Task: estimate the r2SCAN result for Cu3Au-type NaPb3.
Answer: mean atomic volume 29.1 A^3/atom
Experiment gives it a volume of 28.93 Å³/atom (diffraction).

Q: What does PBEsol give for Hg2STe [P3m1] (-1% uniaxial strain along [0001])?
A: The mean atomic volume is 29.8 A^3/atom.

Task: estimate the PBE result for HfV2O6 [P-3m1].
Answer: mean atomic volume 9.7 A^3/atom

Task: estimate the GFN1-xTB (tight binding) result for In4PAs2Sb [Pmm2] (under biaxial strain of -2.4% in the (001) plane).
Answer: mean atomic volume 28.6 A^3/atom

Q: What does PBE+D3(BJ) give for MgSnO2 [P4/nmm]?
A: The mean atomic volume is 14.5 A^3/atom.

Task: estimate the PBEsol result for spinel MnGa2O4.
Answer: mean atomic volume 10.7 A^3/atom

Task: estimate the MACE-MPA-0 (machine-learned potential) result for Pd2Ni2GeSi3 [Pm] (ε_[001] = +1.5%, uniaxial).
Answer: mean atomic volume 13.8 A^3/atom

Q: What does PBEsol give for spinel CoNi2S4 [Fd-3m]?
A: The mean atomic volume is 14.1 A^3/atom.

Q: What does SevenNet-l3i5 (machine-learned potential) give for SrHfN2 [P4/nmm] (P = 20 GPa)?
A: The mean atomic volume is 14.6 A^3/atom.

Q: What does PET-OMat-S (machine-learned potential) give for MgBi2TiO6 [R3]?
A: The mean atomic volume is 13.0 A^3/atom.

Task: estimate the PET-OMat-S (machine-learned potential) result for Co3Se4 [C2/m].
Answer: mean atomic volume 16.1 A^3/atom
Measurements on Co3Se4 (C2/m) find a volume of 16.40 Å³/atom (diffraction).

Task: estimate the r2SCAN+rVV10 result for In8WSSe6 [P3m1] (at 1.5 GPa).
Answer: mean atomic volume 26.9 A^3/atom

Task: estimate the PBEsol result for AsGa2AlN4 [Pm].
Answer: mean atomic volume 11.8 A^3/atom

Q: What does PBE give for CoAg [R-3m]?
A: The mean atomic volume is 14.6 A^3/atom.

Task: estimate the LDA result for SrTiO3 [P4mm].
Answer: mean atomic volume 11.5 A^3/atom
Measurements on SrTiO3 (Pm-3m) find a volume of 11.85 Å³/atom (diffraction).

Q: What does MACE-MPA-0 (machine-learned potential) give for GaAlCO [P3m1] (ε_[0001] = +2.4%, uniaxial) (remark: doubtful: it relaxed to a cell whose proportions differ from the given one's by over 8%)?
A: The mean atomic volume is 12.5 A^3/atom.